Computed values

## Sn2SSe3, sheet
GGA-PBEsol results
theoretical band gap E_g: 0.76 eV

## SnGe2C [#187]
GGA-PBE results
average volume per atom: 20.1 Å³ per atom

## alpha-Hf
r²SCAN results
remark: without LO-TO splitting
highest phonon wavenumber at q = 0 (without LO–TO splitting): 92 1/cm

## Al4As3Sb [#8]
SevenNet-l3i5+D3(BJ) (machine-learned potential) results
remark: without LO-TO splitting
highest phonon wavenumber at q = 0 (without LO–TO splitting): 351 1/cm

## PbTi2ZrO6 [#123]
MACE-MPA-0 (machine-learned potential) results
average volume per atom: 12.0 Å³ per atom

## tetragonal perovskite SrHfO3
r²SCAN+rVV10 results
theoretical minimum vertical band gap: 4.690 eV
measured: SrHfO3 (Pnma): band gap = 6.1 eV (film, spectroscopic ellipsometry)

## CaF2 [Pnma]
PET-MAD-S 1.6+D3(BJ) (machine-learned potential) results
formation energy per atom: -4.28 eV per atom
measured: CaF2 (fluorspar, Fm-3m): formation enthalpy = -1214 kJ/mol

## wurtzite GeC [#186], under an applied pressure of 3 GPa
PET-OMAD-S (machine-learned potential) results
average volume per atom: 11.7 Å³ per atom

## wurtzite SiGe [#186], -2.4% (0001) biaxial strain
Tersoff (force field) results
remark: without LO-TO splitting
highest phonon wavenumber at q = 0 (without LO–TO splitting): 473 1/cm
measured: Si0.5Ge0.5 (diamond-type random alloy, Fd-3m): highest zone-centre phonon = 490 cm⁻¹ (film, 300 K, Raman scattering)

## Hf2Zr3O10 [#139], ε_biax = +3% in the (001) plane, all other strains zero
GGA-PBE results
direction-averaged hole mass m_h (harmonic mean): 0.714 m_0
mean in-plane stress (negative in compression): 16.63 GPa

## PbHgTe2 [#166]
r²SCAN results
average volume per atom: 31.4 Å³ per atom

## SiCO4 [#20]
GGA-PBEsol results
electron band mass: 0.57 m_0